orthorhombic CaPdP2O7 (space group Imma, no. 74) | DFT-r2SCAN | volume 13 Å3/atom
monoclinic Mo5Cr11 (space group Pm, no. 6) | r2SCAN+rVV10 | volume 14 Å3/atom
monoclinic Y2CoSi2 (space group C2/m, no. 12) | DFT-PBEsol | volume 18 Å3/atom
orthorhombic SmIrSb (space group Pnma, no. 62) | r2SCAN+rVV10 | volume 22 Å3/atom
orthorhombic BaCd4Ge2 (space group Cmmm, no. 65) | DFT-r2SCAN | volume 24 Å3/atom
tetragonal TiTa8 (space group I4/mmm, no. 139) | DFT-PBEsol | volume 18 Å3/atom
tetragonal GeTe2 (space group I-42d, no. 122) | DFT-r2SCAN | volume 36 Å3/atom
hexagonal Hf3Sn (space group P6_3/mmc, no. 194) | DFT-r2SCAN | volume 21 Å3/atom
hexagonal Mn5Ga3 (space group P6_3/mcm, no. 193) | DFT-r2SCAN | volume 15 Å3/atom
D019 MgCd3 | DFT-r2SCAN | volume 21 Å3/atom; vs measured: volume 21.22 Å³/atom (diffraction)
tetragonal Fe5Pd4 (space group I4/mmm, no. 139) | DFT-r2SCAN | volume 14 Å3/atom
Sc2Ge2O7 (space group Fd-3m) | PBE0 | volume 10 Å3/atom
monoclinic Cu2SiS3 (space group P2_1/c, no. 14) | DFT-r2SCAN | volume 18 Å3/atom
monoclinic AgCuIn2Te2S2 (space group C2, no. 5) | r2SCAN+rVV10 | volume 27 Å3/atom
triclinic Ge4SeS3 (space group P-1, no. 2) | r2SCAN+D4 | volume 22 Å3/atom
tetragonal Mg3HfIr4 (space group P4/mmm, no. 123) | DFT-r2SCAN | volume 15 Å3/atom
tetragonal TiNi6Ga (space group P4/mmm, no. 123) | DFT-PBEsol | volume 11 Å3/atom
rhombohedral Ca4IrO6 (space group R-3c, no. 167) | DFT-r2SCAN | volume 13 Å3/atom; vs measured: volume 12.59 Å³/atom (293 K, diffraction)
Y2Bi2O (space group C2/m) | r2SCAN+rVV10 | volume 26 Å3/atom
Ni3As2 (space group P-4m2) | DFT-r2SCAN | volume 14 Å3/atom
orthorhombic perovskite YScO3 | DFT-HSE06 | volume 12 Å3/atom
orthorhombic Pa3B2C4 (space group Immm, no. 71) | DFT-r2SCAN | volume 13 Å3/atom
hexagonal YHf3N4 (space group P6_3/mmc, no. 194) | DFT-r2SCAN | volume 12 Å3/atom
tetragonal Cu2CdSiTe4 (space group I-42m, no. 121) | B3LYP | volume 30 Å3/atom